Al1 Pt3 [P-6m2, no. 187] by HSE06 -> calculated bandgap 0.00 eV
LaAu3Ge [Cm] by BEEF-vdW (remark: doubtful: it relaxed to a cell whose proportions differ from the given one's by over 8%) -> formation energy per atom -0.54 eV atom⁻¹
Co1 Cu1 Hf2 [Fm-3m, no. 225] by PBEsol+SOC -> DOS within ~0.2 eV of E_F 0.834 states/eV per atom
Al1 As4 Ga1 In4 P2 [Cm, no. 8] by HSE06 -> calculated min. direct gap 0.964 eV
Br3 F1 [Cmc21, no. 36] by PBEsol+D3 -> volume 25.3 Å³ per atom
Sr2BaAl [P4mm] by HISS -> volume 46.0 Å³ per atom
N1 O1 V1 [I41md, no. 109] by rev-vdW-DF2 -> electron effective mass m* 0.41 mₑ
sphalerite-type CdTe by r2SCAN -> directionally averaged lattice thermal conductivity κ_L at 300 K 6.493 W m-1 K-1, average lattice thermal conductivity of the isotopically pure crystal at 300 K 6.632 W m-1 K-1; vs experimental value: thermal conductivity 6.28 W/(m K)
WZnAl2 [I4/mmm] by MACE-MPA-0 (machine-learned potential) -> lowest zone-center optical phonon frequency (negative if imaginary) 107.8 cm^-1
In1 Ir2 Ti1 [Fm-3m, no. 225] by GAM -> volume 16.1 Å³ per atom
Mo2 Zr5 [I4/mmm, no. 139] by HSE06 -> formation energy per atom 0.11 eV atom⁻¹
Al1 Ca1 Ga1 S4 [Cmcm, no. 63] by PBEsol -> lowest zone-center optical phonon frequency (negative if imaginary) 33.44 cm^-1, average electronic part of the relative permittivity 5.170, directionally averaged long-wavelength refractive index 2.274
RaMgPH [P3m1], +1% biaxial strain in the (0001) plane by PBEsol -> strain energy 1.409 meV atom⁻¹, average in-plane stress (σ_xx + σ_yy)/2 (tensile > 0) 1.054 GPa
Ag3 Cu1 Ni1 [Cm, no. 8], P = 4 GPa by EAM (force field) -> volume 14.8 Å³ per atom
Cu5 Fe4 [I4/mmm, no. 139] by r2SCAN -> lowest zone-center optical phonon frequency (negative if imaginary) 118.1 cm^-1
gamma''-NbNi3, +1% uniaxial deformation along [110] by SG4 -> volume 12.0 Å³ per atom; vs experimental value: unstrained NbNi3 (I4/mmm): volume 12.14 Å³/atom (diffraction)
CdO [R3m] by MACE-MPA-0 (machine-learned potential) -> volume 17.1 Å³ per atom; vs experimental value: CdO (Fm-3m): volume 12.94 Å³/atom (diffraction)
Ag3 Bi1 Se4 [C2/m, no. 12] by SevenNet-0 (machine-learned potential) -> volume 23.9 Å³ per atom
Ca1 Pb1 Sr2 Te4 [P2/m, no. 10], uniaxial ε_[001] = +1.5%, ε_⊥ = 0 by GW (G0W0 from r2SCAN) -> calculated bandgap 2.97 eV
K1 La1 S2 [R-3m, no. 166], +1.5% uniaxial deformation along [1-100] by r2SCAN -> strain energy 1.429 meV atom⁻¹, longitudinal stress in uniaxial tension (+) or compression (−) 1.056 GPa
Ca1 Ni4 O6 S2 [P-3m1, no. 164] by HSE03 -> highest spin magnetic moment among all atomic sites 0.943 μB
Cr2 Mo1 N4 V1 [P3m1, no. 156], +1.6% biaxial strain parallel to (0001) by r2SCAN -> lowest zone-center optical phonon frequency (negative if imaginary) 156.5 cm^-1
tetragonal BaMoO4, under biaxial strain of +1.5% in the (001) plane, other dimensions fixed by HSE06+BSE -> lowest direct exciton binding energy 2.080 eV, lowest bright exciton energy 3.816 eV, real part of the complex refractive index at 589 nm with excitonic effects 1.934
Ta2 Ti1 W3 [P4/mmm, no. 123] by r2SCAN -> formation energy per atom -0.01 eV atom⁻¹